Calculated properties

Within MACE-MPA-0 (machine-learned potential), Na2TeBr4I2 (space group No. 87) is found to have a V/N of 41 A^3/atom.
Within DFT (PBEsol), Heusler MnPd2In (+1.5% biaxial strain in the (001) plane, other dimensions held) (remark: without LO-TO splitting) is found to have a maximum zone-center phonon frequency (no LO-TO splitting) of 177 cm⁻¹.
Ge3Si3C2 (space group No. 25) (at 4.5 GPa) was studied in HSE06 hybrid DFT (remark: doubtful), where its computed minimum direct energy gap equals 0.352 eV.
Within PET-OMat-S+D3(BJ) (machine-learned potential), AgAlSnTe4 (space group I-4) is found to have a min. optical phonon freq. at Γ (imag. as negative) of 39.97 cm⁻¹.
gray As (space group R-3m) (-1% uniaxial strain along [11-20]) was studied in HSE06+D3(BJ), where its V/N equals 20 A^3/atom. When unstrained As (R-3m) is measured, the volume is 21.53 Å³/atom (diffraction).
PdNiAgIn2 (space group P3m1) was studied in vdW-DF3-opt1, where its mean density of states in a window of roughly ±0.2 eV centred on EF equals 0.525 states/eV per atom.
Within DFT-LDA, TiAuIn (space group P63/mmc) is found to have a mean density of states in a window of roughly ±0.2 eV centred on EF of 0.926 states/eV per atom.
Within r2SCAN meta-GGA, GePbCSn (space group No. 115) is found to have an enthalpy of formation of 0.8 eV/atom.
Within DFT (PBEsol), RbAuTeSe2 (space group No. 15) (remark: doubtful) is found to have an ε(0) of 15.
Within PBEsol+D3(BJ), Ca3Bi2 (space group P-3m1) is found to have an enthalpy of formation of -0.9 eV/atom. When it is measured, the formation enthalpy is -448 kJ/mol (La2O3 type (D5_2), 298 K).
Within DFT (PBEsol), Rb2LiLuF6 (space group Fm-3m) is found to have a Poisson's ratio (Voigt–Reuss–Hill average) of 0.303, a polycrystalline longitudinal elastic wave velocity vl of 3.675 km/s, a vt (polycrystal) of 1.952 km/s and a Debye temperature derived from elastic moduli of 262.6 K.
Mg4La2Zn3Hg (space group No. 38) was studied in r2SCAN meta-GGA, where its enthalpy of formation equals -0.3 eV/atom.
Within DFT (PBEsol), TaW4Mo (space group No. 164) is found to have a min. optical phonon freq. at Γ (imag. as negative) of 152.1 cm⁻¹, a phonon-limited basal-plane resistivity at 300 K of 4.058 micro-ohm cm, a phonon-induced electrical resistivity in the c direction at 300 K of 4.377 micro-ohm cm, an electron-phonon coupling constant λ of 0.208 and an electronic mean free path ℓ at 300 K of 23.09 nm.
Within LDA (VWN), Pd3Pt3Ag2 (space group No. 10) is found to have a mean density of states in a window of roughly ±0.4 eV centred on EF of 1.213 states/eV per atom.
SrAcGaO4 (space group No. 107) was studied in r2SCAN+D3(BJ), where its V/N equals 14 A^3/atom.
InGaAlSb3 (space group No. 44) was studied in DFT (PBEsol) (remark: without LO-TO splitting), where its maximum zone-center phonon frequency (no LO-TO splitting) equals 315 cm⁻¹.
RuIr3 (space group No. 47) was studied in vdW-DF-cx, where its mean density of states in a window of roughly ±0.2 eV centred on EF equals 0.955 states/eV per atom, its average vF equals 5.388 10⁵ m/s and its structural energy difference relative to the I4/mmm form equals 7.45 meV atom⁻¹.
Within MACE-MPA-0 (machine-learned potential), FePdCu2 (space group No. 99) (+1% uniaxial strain along [100]) is found to have a min. optical phonon freq. at Γ (imag. as negative) of 107.2 cm⁻¹.
Within optB88-vdW, LuScAu2O6 (space group No. 10) (+4.5% biaxial strain in the (100) plane) is found to have a strain energy per atom of 49.93 meV atom⁻¹ and an average in-plane stress (σxx + σyy)/2 (tensile > 0) of 12.23 GPa.
Within RS-DDH+SOC, orthorhombic lanthanum orthotantalate (-1.2% biaxial strain in the (010) plane) is found to have a computed band gap Eg of 5.4 eV.
CsGeBr3 (cesium tribromogermanate) (space group No. 62) was studied in r2SCAN+rVV10+SOC, where its V/N equals 33 A^3/atom.
Within r2SCAN+D3(BJ)-ATM, Ba3TiSn2O9 (space group No. 164) is found to have an enthalpy of formation of -2.8 eV/atom.
Mg3Rh2Cu (space group No. 65) was studied in HSEsol, where its mean density of states in a window of roughly ±0.2 eV centred on EF equals 0.171 states/eV per atom, its arithmetic mean of the Voigt and Reuss shear moduli equals 61.06 GPa, its polycrystalline Young's modulus (Hill) equals 155.3 GPa, its Poisson's ratio (Voigt–Reuss–Hill average) equals 0.272, its polycrystalline longitudinal elastic wave velocity vl equals 5.459 km/s and its vt (polycrystal) equals 3.054 km/s.
TaCrMn (space group No. 74) was studied in r2SCAN+rVV10, where its total magnetic moment per atom equals 0.5 Bohr magnetons per atom.
Within PET-OMat-S (machine-learned potential), Ba2SrMg2As4 (space group No. 12) is found to have an arithmetic mean of the Voigt and Reuss shear moduli of 23.63 GPa, a polycrystalline Young's modulus (Hill) of 58.93 GPa, a maximum phonon frequency at Γ (simulation cell) of 259.0 cm⁻¹, a ΔE_mix vs. C2/m Ba3Mg2As4 and C2/m Sr3Mg2As4 of -10.66 meV atom⁻¹, a Poisson's ratio (Voigt–Reuss–Hill average) of 0.247 and a polycrystalline longitudinal elastic wave velocity vl of 3.952 km/s.
AgAlSiTe4 (space group No. 82) was studied in SG4, where its harmonic mean of the directional hole effective masses equals 0.241 m₀.
Within r2SCAN meta-GGA, Mg2PtAg (space group P4/mmm) is found to have an enthalpy of formation of -0.6 eV/atom.
Within PET-MAD-S 1.6 (machine-learned potential), LaMg (space group No. 74) is found to have a V/N of 31 A^3/atom. Experimentally, LaMg (Pm-3m) has a volume of 31.05 Å³/atom (diffraction).
Within rMS-RPBEl, MoAu (space group Pmmn) (on the lattice of TaAu) (remark: doubtful) is found to have an average vF of 3.563 10⁵ m/s.
SrAg2Te2 (space group No. 164) was studied in HISS+SOC (remark: without LO-TO splitting), where its maximum zone-center phonon frequency (no LO-TO splitting) equals 128 cm⁻¹.
Sc3Au2Sn3 (space group P-62m) was studied in PET-OMat-S (machine-learned potential) (remark: without LO-TO splitting), where its maximum zone-center phonon frequency (no LO-TO splitting) equals 213 cm⁻¹.
Within r2SCAN meta-GGA, V2Al (space group No. 63) (at 9 GPa) is found to have a mean density of states in a window of roughly ±0.2 eV centred on EF of 0.790 states/eV per atom.